Computed values

Task: estimate the DFT-PBEsol result for the neutral nitrogen vacancy (V_N) (site 5 of 8) in ordered Ge1.5Si1.5N4 (Pm, monoclinic) (28-atom cell).
Answer: computed largest energy gap near the Fermi level 1.308 eV and computed energy gap between occupied and unoccupied states 0.000 eV

Q: What does HSE06@PBE give for the neutral sulfur vacancy (V_S) (site 7 of 7) in ordered SnS1.75Se0.25 (Pm, monoclinic) (24-atom cell)?
A: The computed largest energy gap near the Fermi level is 1.010 eV and the computed energy gap between occupied and unoccupied states is 1.010 eV.

Q: What does WC give for Cu3TeS3Cl (R3m, rhombohedral)?
A: The computed largest energy gap near the Fermi level is 0.804 eV and the computed energy gap between occupied and unoccupied states is 0.804 eV.

Q: What does DFT-HSE06 give for neutral cadmium on the tellurium site (Cd_Te) in ordered CdS0.5Se0.25Te0.25 (Pm, monoclinic) (32-atom cell)?
A: The computed largest energy gap near the Fermi level is 0.865 eV and the computed energy gap between occupied and unoccupied states is 0.810 eV.

Task: estimate the DFT-PBEsol result for C substituting for N (site 3 of 8) in InAl3N4 (P3m1) (4.17% C).
Answer: computed largest energy gap near the Fermi level 0.968 eV and computed energy gap between occupied and unoccupied states 0.000 eV

Task: estimate the PBE0 result for Ba2SrP2O8 (R-3m, rhombohedral).
Answer: computed largest energy gap near the Fermi level 8.063 eV and computed energy gap between occupied and unoccupied states 8.063 eV

Q: What does AM05 give for TaNb2VO10 (P-4)?
A: The computed largest energy gap near the Fermi level is 2.120 eV and the computed energy gap between occupied and unoccupied states is 2.120 eV.

Task: estimate the rSCAN result for neutral germanium on the silicon site (Ge_Si) in ordered Ge0.875Si0.125 (Amm2, orthorhombic) (32-atom cell).
Answer: computed largest energy gap near the Fermi level 0.219 eV and computed energy gap between occupied and unoccupied states 0.219 eV

Q: What does DFT-HSE06 give for a neutral native germanium interstitial (Ge_i) in β-trigermanium tetranitride (P63/m, hexagonal) (28-atom cell) (remark: doubtful: the moment doesn't fit the electron count, so bands are partly filled on this k-mesh)?
A: The computed largest energy gap near the Fermi level is 2.069 eV, the computed energy gap between occupied and unoccupied states is 0.000 eV, the total spin moment per cell is 1 μ_B and the largest single-site spin moment (m_max) is 0.372 μ_B.

Task: estimate the RPBE result for a two-dimensional (2D) nanosheet of YLuCl6.
Answer: computed largest energy gap near the Fermi level 5.184 eV and computed energy gap between occupied and unoccupied states 5.184 eV

As measured, undoped HfSe2 (P-3m1) has a band gap of 1.1 eV.
Q: What does DFT-PBE give for Br substituting for Se in 1T-HfSe2 (P-3m1) (1 in 18)?
A: The computed largest energy gap near the Fermi level is 0.489 eV and the computed energy gap between occupied and unoccupied states is 0.000 eV.

Task: estimate the DFT-HSE06 result for neutral cobalt on the hafnium site (Co_Hf) in ordered Hf0.5Ti0.5CoSb (R3m, rhombohedral) (24-atom cell).
Answer: computed largest energy gap near the Fermi level 0.658 eV, computed energy gap between occupied and unoccupied states 0.658 eV, total spin moment per cell 5 μ_B and largest single-site spin moment (m_max) 2.230 μ_B